First-principles data

N43 Zr32 (C2/m) / r2SCAN / volume: 13 Å³/atom
Rh4CuCd5 (P4/m) / r2SCAN / net moment: 0.0 μB/atom
S11 Sb2 Ti4 (P3) / the study of doping limits (r2SCAN+rVV10, against HSE06's band edges) / n-type doping limit below the conduction-band bottom: -0.70 eV
CaZnGa4O8 (F-43m) / r2SCAN / energy of formation: -2.2 eV/atom
Cr1 Mo1 O6 (P-1) / r2SCAN+rVV10 / calculated band gap: 2.1 eV
Cr1 Ga1 Mg1 O4 (Imma), (110) face / r2SCAN / surface energy: 1.5 J/m2
L12 Cu3Ag / r2SCAN / energy of formation: 0.1 eV/atom
LaNiAl (P-62m) / r2SCAN / energy of formation: -0.5 eV/atom
ScAlO3 (Pnma) / HSE06 / energy of formation: -3.4 eV/atom
NiSe (nickel selenide) (Cmcm) / LDA / energy of formation: -0.3 eV/atom; vs measured: NiSe (phase not stated): formation enthalpy -74.9 kJ/mol (298 K)
Zr9C6As4 (R-3m) / r2SCAN / density: 6.73 g/cm³ / energy above competing phases: 94 meV/atom / cohesive energy: 6.70 eV/atom / states at Fermi level: 0.22 per eV per atom
Br2 Nd1 O2 Sm1 (Pmma) / r2SCANh (remark: 4f levels left out) / calculated least direct gap: 5.68 eV
Co3Ni4ZnGa4 (P4/mmm) / r2SCAN (remark: the magnetic order is undecided) / largest atomic moment: 2.19 μB / magnetisation: 0.44 T / size of the spin polarisation at Fermi level: 33 % / lead of parallel spins over the best other order: 0.0 meV per magnetic atom
Na13 Se20 Ta3 W2 (Cc), (10-1) face / r2SCAN+rVV10 / surface energy: 0.3 J/m2
brucite magnesium hydroxide (P-3m1) / r2SCAN+rVV10 / bulk modulus: 61 GPa; vs measured: bulk modulus 39.6 GPa (brucite (CdI2-type, trigonal), 300 K, synchrotron powder X-ray diffraction under pressure)
Hf5 N10 Y4 (R-3m) / PBEsol / bulk modulus: 196 GPa
K7AgSi4O12 (Pm) / r2SCAN / volume: 16 Å³/atom
La4 O28 Rb4 Re1 Sb1 Ta6 (P1) / r2SCANh / calculated band gap with spin-orbit coupling: 1.63 eV / density: 6.81 g/cm³ / energy above competing phases: 43 meV/atom
La1 O12 Rb1 Si2 Te2 (P312) / a learned potential, harmonic, on a structure that the potential relaxed and DFT didn't / lowest optical phonon at Γ (negative if imaginary) by a learned potential: 69 cm⁻¹ / highest phonon at Γ without the LO shift by a learned potential: 837 cm⁻¹ / lowest phonon among the waves that double the cell (negative if imaginary) by a learned potential: 25 cm⁻¹ / most imaginary phonon (negative, or 0 if there is none) by a learned potential: 0 cm⁻¹ / top of the phonon spectrum by a learned potential: 839 cm⁻¹ / mean phonon frequency by a learned potential: 441 cm⁻¹
Al2 Ca1 O12 Ta2 Zn3 (Pn-3) / r2SCAN / volume: 10 Å³/atom
Bi5 Cs3 O9 (P31m) / HSE06 / calculated least direct gap: 3.09 eV
SrLaMgFeO6 (P21/m) / HSE06 / calculated band gap: 2.2 eV
SiPoO4 (I41/amd), (100) surface / r2SCAN / surface energy: 0.7 J/m2
Li3AsO4 (lithium arsenate) (Pmn2_1), (110) face / r2SCAN+rVV10 / surface energy: 0.7 J/m2